## CaCrO4 [I41/amd]
PET-OMAD-S (machine-learned potential) results
bulk modulus: 75 GPa
lab value: bulk modulus = 103.7 GPa (powder, energy-dispersive X-ray diffraction in a diamond anvil cell)